Computed values

| compound | space group | system | functional | remark | result | measured |
|---|---|---|---|---|---|---|
| Al<sub>2</sub>PAs | R3m | +2% (0001) biaxial strain | GW (G₀W₀@PBE) | - | calculated E<sub>g</sub>^dir 2.684 eV | - |
| CsMnI<sub>3</sub> | P6<sub>3</sub>/mmc | +1% (0001) biaxial strain | MACE-MPA-0 (machine-learned potential) | - | mean atomic volume 43.5 Å^3/atom | unstrained CsMnI3 (P63/mmc): volume 40.42 Å³/atom (diffraction) |
| MoNiSi | F-43m | - | DFT (PBE) | - | magnetization M 0.52 μB/atom | - |
| zinc-blende BeSe | F-43m | - | DFT (r2SCAN) | - | mean atomic volume 17.2 Å^3/atom | - |
| CaTiSiO5 | C2/c | +1.5% biaxial strain in the (100) plane | DFT-LDA | - | elastic strain energy 5.664 meV/atom; average in-plane normal stress (+ tensile, − compressive) 5.279 GPa | - |
| WTiO4 | Cmmm | +1% uniaxial strain along [001], other dimensions held | DFT (PBEsol) | - | calculated E<sub>gap</sub> 0.00 eV | - |
| SnZrS<sub>4</sub> | - | two-dimensional crystal | DFT (PBE) | - | enthalpy of formation -0.91 eV atom⁻¹ | - |
| SrHfO<sub>3</sub> | P4mm | - | DFT (PBE) | - | direction-averaged optical dielectric constant 4.296; directionally averaged long-wavelength refractive index 2.073; Δn (n<sub>e</sub> − n<sub>o</sub>) -0.002 | - |
| WMo6C7 | P-6m2 | - | rev-vdW-DF2 | - | mean atomic volume 10.3 Å^3/atom | - |
| ScNbC<sub>2</sub> | R-3m | - | DFT (PBE) | - | mean density of states in a window of roughly ±0.2 eV centred on E<sub>F</sub> 0.158 states/eV per atom; ⟨v<sub>F</sub>⟩ 5.421 10⁵ m/s | - |
| SnSe | - | two-dimensional crystal | DFT (PBE) | - | conduction band minimum below the vacuum level 3.40 eV | - |
| Hf<sub>3</sub>ZrO<sub>8</sub> | P1 | - | MACE-MPA-0 (machine-learned potential) | without LO-TO splitting | ω<sub>max</sub>(Γ) 694 1/cm | - |
| CoCl<sub>2</sub> | - | two-dimensional crystal, in-plane uniaxial ε = +2%, ⊥ shortest lattice translation, other dimensions kept constant | PBE+U | - | conduction band minimum below the vacuum level 4.83 eV | - |
| W<sub>2</sub>MoReS<sub>8</sub> | P-6m2 | +2% (0001) biaxial strain | PBE+D3(BJ) | - | mean density of states in a window of roughly ±0.4 eV centred on E<sub>F</sub> 0.269 states/eV per atom; elastic strain energy 8.397 meV/atom; average in-plane normal stress (+ tensile, − compressive) 3.933 GPa | - |
| beta-Sn<sub>3</sub>N<sub>4</sub> | P6<sub>3</sub>/m | - | LDA (VWN) | doubtful: the gap is so narrow that the bands may be crossed or inverted | calculated E<sub>g</sub>^dir 0.097 eV | Sn3N4 (γ, spinel, Fd-3m): band gap 1.55 eV |
| CrVPt<sub>2</sub>Cd<sub>2</sub> | Cm | - | DFT (PBE) | - | enthalpy of formation 0.11 eV atom⁻¹ | - |
| VFe<sub>2</sub>Hf | Fm-3m | - | DFT (PBEsol) | - | longitudinal wave speed c<sub>L</sub> in a polycrystal 5.095 km s⁻¹; polycrystalline shear wave velocity 2.336 km s⁻¹; Debye temperature derived from elastic moduli 332.4 K | - |
| CeMg | Pm-3m | uniaxially strained by +1.6% along [001] | DFT (PBEsol) | without LO-TO splitting | ω<sub>max</sub>(Γ) 226 1/cm | - |
| HfSi<sub>5</sub>C<sub>6</sub> | Pm | - | hybrid DFT (HSE06) | - | calculated E<sub>gap</sub> 2.03 eV | - |
| B20 CoGe | P2<sub>1</sub>3 | - | DFT (PBE) | doubtful: it includes the strain energy of another functional's geometry | enthalpy of formation -0.08 eV atom⁻¹ | - |
| TiMn<sub>2</sub> Laves phase | - | - | BLYP | doubtful | magnetization M 0.00 μB/atom | - |
| CdGeBr6 | - | sheet | DFT (PBEsol) | - | conduction band minimum below the vacuum level 5.34 eV | - |
| hexagonal Ni<sub>2</sub>Si | - | at 10 GPa | DFT (PBEsol) | - | mean density of states in a window of roughly ±0.2 eV centred on E<sub>F</sub> 0.539 states/eV per atom | - |
| In<sub>3</sub>Te<sub>4</sub> | R-3m | - | PBE+D3(BJ) | - | mean density of states in a window of roughly ±0.2 eV centred on E<sub>F</sub> 0.233 states/eV per atom | - |